Computed values

Formula	Space group	Case	Theory	Remark	Top optical phonon [cm⁻¹]	experimental value
ScNi2Cd	Fm-3m	-	LDA	without LO-TO splitting	251	-
Pb3Zn2SeTe4	No. 160	-	PET-OMat-S (machine-learned potential)	without LO-TO splitting	150	-
Cd5ZnS4Te2	No. 156	-	GAM	without LO-TO splitting	291	-
Mg4Ta2O9	No. 158	-	MACE-MPA-0 (machine-learned potential)	without LO-TO splitting	797	Mg4Ta2O9 (P-3c1): highest zone-centre phonon 823 cm⁻¹ (powder, 84 K, Raman scattering)
C3H12GaN	No. 160	at 2 GPa	PET-MAD-S 1.6+D3(BJ) (machine-learned potential)	without LO-TO splitting	3117	-
AgMnF3	Pm-3m	-	PET-OMat-S (machine-learned potential)	without LO-TO splitting	439	-
Ti3NbC2N2	No. 166	-	PET-MAD-S 1.6 (machine-learned potential)	without LO-TO splitting	660	-
Ba2GeF8	C2/m	-	PET-MAD-S 1.6 (machine-learned potential)	without LO-TO splitting	644	-